DFT results

We ran PBE+D3(BJ) on MgCd2Zn2Te5 (R3m, no. 160) and found that its formation energy is -0.53 eV/atom.
When In (Pm-3m) is calculated with SCAN (remark: doubtful), the mean Fermi velocity is 14.33 10⁵ m/s.
When Pd3Nb2Se8 (Pbam) (-3.6% biaxial strain in the (010) plane) is calculated with PBE+rVV10L, the calculated band gap is 0.18 eV.
We ran PW91 on Ge5Si3 (P3m1, no. 156) (-1% uniaxial strain along [11-20]) and found that its energy relative to the unstrained cell is 0.979 meV/atom and its uniaxial stress, positive in tension is -1.391 GPa.
We ran DFT-PBEsol on Al3V2As3 (R32, no. 155) (spins alternating (10-10) planes) and found that its magnetic moment is 0.00 μB/atom.
When Ge4SSe2Te (Pm, no. 6) (-3% uniaxial strain along [010]) is calculated with rev-vdW-DF2, the volume is 24.2 Å³/atom.
When GaAs (P63/mmc) is calculated with DFT-r2SCAN, the density of states within about 0.2 eV of the Fermi level is 0.409 states/eV per atom and the mean Fermi velocity is 8.490 10⁵ m/s.
When PbSi5C5Sn (P3m1, no. 156) is calculated with rev-vdW-DF2, the formation energy is -0.10 eV/atom.
We ran DFT-PBE on CoCu (P-6m2, no. 187) (-1.6% biaxial strain in the (10-10) plane) and found that its lattice constant c is 4.195 Å, its density is 9.027 g/cm³, its mean distance to the nearest neighbour is 2.454 Å, its shortest distance from Cu to its first shell of neighbours is 2.454 Å, its longest distance from Cu to its first shell of neighbours is 2.547 Å and its strain normal to the (10-10) plane is 1.338 %.
We ran DFT-PBEsol on In2GaAs3 (I-4m2) (on the lattice of In2GaP3) and found that its bulk modulus is 97 GPa.
Experimentally, unstrained BaZrO3 (Pm-3m) has a volume of 14.73 Å³/atom (diffraction). We ran RPBE on cubic BaZrO3 (+3% biaxial strain in the (001) plane) and found that its volume is 16.2 Å³/atom.
When Ta2WCN2 (Pm, no. 6) is calculated with PET-MAD-S 1.6 (machine-learned potential), the bulk modulus is 294 GPa.
We ran SevenNet-l3i5 (machine-learned potential) on InGa3N4 (P-4m2) and found that its volume is 12.8 Å³/atom.
In experiments on unstrained AgGaO2 (β, cristobalite structure, Pna21), the band gap is 2.18 eV. We ran GW (G₀W₀@PBE) on 2H-AgGaO2 (P63/mmc) (-2.4% biaxial strain in the (0001) plane) and found that its calculated smallest direct gap is 2.761 eV.
We ran DFT-PBE on YIn3N4 (Cmmm, no. 65) (-1.5% biaxial strain in the (100) plane) and found that its volume is 13.2 Å³/atom.
We ran DFT-PBEsol on Co3Fe2Ni (Pmm2, no. 25) and found that its formation energy is 0.03 eV/atom.
When Nb2CN (P4/nmm) is calculated with DFT-PBE, the volume is 11.0 Å³/atom.
In the lab, SiC (P63mc) shows a band gap of 3.3 eV (2H, indirect). We ran PBE0 on 2H-SiC (P63mc) (started as wurtzite) and found that its calculated band gap is 3.91 eV.
When GaAlN2 (Cm, no. 8) (+2.4% biaxial strain in the (001) plane) is calculated with BLYP, the calculated smallest direct gap is 2.612 eV.
In experiments on TiNiSi (Pnma) at ambient pressure, the volume is 13.19 Å³/atom (diffraction). We ran PET-MAD-S 1.6 (machine-learned potential) on orthorhombic TiNiSi (at 9 GPa) and found that its volume is 12.4 Å³/atom.
When TaNb3N4 (Pmm2, no. 25) (-3% uniaxial strain along [010]) is calculated with SCAN (remark: doubtful), the hole mass (harmonic mean over directions) is 0.808 m_e.
When a sheet of VTe2 (+3% biaxial strain in its plane) is calculated with DFT-HSE06, the magnetic moment is 0.44 μB/atom.
We ran DFT-PBEsol on Pb2CGe (P3m1, no. 156) and found that its density is 8.491 g/cm³, its mean distance to the nearest neighbour is 2.428 Å, its lattice constant a is 4.044 Å, its lattice constant c is 27.57 Å and its mean distance from the Pb site to its first shell of neighbours is 2.439 Å.
In the lab, unstrained HfGeO4 (I41/a) shows a volume of 10.34 Å³/atom (diffraction). When scheelite-type HfGeO4 (+2.25% uniaxial strain along [110]) is calculated with DFT-r2SCAN, the volume is 10.4 Å³/atom.